Computed values

BLYP run on LaNi12B6 (Cmc21) finished: volume = 10.9 Å³/atom; vs experiment: volume = 10.37 Å³/atom (diffraction)